First-principles data

When tetragonal Cs$_{2}$NiI$_{2}$Br$_{4}$ [I4/mmm, no. 139] is calculated with r2SCAN+rVV10, the V/N is 34.0 Å³/atom.
When Sb2SeS2 [P21] is calculated with r2SCAN+rVV10, the V/N is 28.6 Å³/atom.
When monoclinic CaCr$_{2}$O$_{4}$ [P2$_{1}$/m, no. 11] is calculated with r2SCAN+U, the V/N is 11.7 Å³/atom. In experiments on CaCr2O4 (Pmmn), the volume is 11.79 Å³/atom (diffraction).
When orthorhombic CaTaS$_{3}$ [Cmcm, no. 63] is calculated with r2SCAN, the V/N is 21.1 Å³/atom.